Simulation summary

Formula; Symmetry; Case; experiment; Theory; V/N [Å³/atom]
Al2SeS; P-6m2; at 1 GPa; -; r2SCAN+D3(BJ); 22.6
GeO2; P6_422; -; GeO2 (P42/mnm): volume 9.26 Å³/atom (diffraction); PBEsol; 16.4
B5NP2As2; R3m; -; -; PET-OMAD-S (machine-learned potential); 11.3
SmFe6As3P; P-6m2; -; -; PBE; 13.3
ZrWAl6; C2/m; biaxially strained by +1% in the (001) plane; -; PBEsol; 16.1
ZrHf2TaSi8; C222; -; -; PET-OMat-S (machine-learned potential); 15.9
AlTaO4; C2/m; biaxially strained by -3% in the (001) plane; unstrained AlTaO4 (C2/m): volume 11.73 Å³/atom (diffraction); SevenNet-0 (machine-learned potential); 11.6
Zn2SeS; P-4m2; -1% biaxial strain in the (001) plane; -; Stillinger-Weber (force field); 21.3